When Bi₂Cs₃I₆Cl₃ (space group No. 164) is calculated with BLYP (remark: it relaxed far from the starting structure), the lattice constant a is 8.659 Å and the lattice constant c is 13.500 Å. When it is measured, a = 8.244, c = 10.034 Å (trigonal layered <111> halide perovskite, 300 K, synchrotron powder XRD refinement).
When alpha-SrSiO3 (space group C2/c) is calculated with PBE0, the formation energy is -3.15 eV/atom. Experiment gives SrSiO3 (C2/c) a formation enthalpy of -3.3868 eV/atom (298 K).
We ran optB86b-vdW on Heusler AlTiNi₂ and found that its formation energy is -0.64 eV/atom.
We ran PBE0 on cubic spinel In₂CdO₄ and found that its theoretical least direct gap is 3.31 eV.
When α-CoI2 (space group P-3m1) is calculated with HSEsol, the lattice constant a is 4.005 Å and the lattice constant c is 6.823 Å. Experiment gives it a = 3.96, c = 6.65 Å (CdI2 type).
We ran r2SCAN+rVV10 with independent particles and HSE06's gap, where absorption reaches 1 per μm on RbAuCl4 (space group C2/c) (on the r2SCAN+rVV10 structure) and found that its theoretical optical gap is 3.22 eV. Experimentally, it has an optical gap of 2.37 eV (layered ABX4 type, monoclinic, powder absorption spectroscopy).
When spinel Fe₂GeO₄ is calculated with DFT-r2SCAN, the formation energy is -1.52 eV/atom.
We ran r2SCAN+D3 on CsCl-type AlFe and found that its bulk modulus is 108 GPa. When it is measured, the bulk modulus is 152 GPa (B2).
When indium antimonide (InSb) is calculated with PET-MAD, harmonic, on a structure that the potential relaxed and DFT didn't (remark: without LO-TO splitting), the highest zone-center phonon frequency is 175 cm-1. In the lab, it shows a highest zone-centre phonon of 184.8 cm⁻¹.
We ran revPBE+D3 on Cs₂W₃O₁₂Te (space group No. 173) and found that its static dielectric constant is 20.9.
We ran BLYP on Pb₅P₃O₁₂Cl (space group No. 176) and found that its electronic permittivity is 4.12.
We ran DFT-r2SCAN on thorium nitride (Th₃N₄) (space group No. 166) and found that its theoretical least direct gap is 2.22 eV.
When cesium thulium cadmium telluride (CsTmCdTe₃) (space group No. 63) (lattice parameters and atomic positions from r2SCAN+rVV10) is calculated with LC-ωPBE (remark: 4f levels left out), the theoretical band gap is 6.48 eV. In the lab, it shows a band gap of 2.01 eV (orthorhombic).
When CrCl2 (space group Pnnm) is calculated with SCAN (remark: in its own antiferromagnetic order), the net magnetic moment is 0.00 μB/atom.
When spinel Ga₂ZnO₄ is calculated with DFT-HSE06, the static dielectric constant is 10.5. When it is measured, the static permittivity is 10.5 (microwave Hakki-Coleman resonator).
We ran revPBE on SrCd2Sb2 (space group P-3m1) and found that its volume is 32.4 Å³/atom. As measured, it has a volume of 30.04 Å³/atom (diffraction).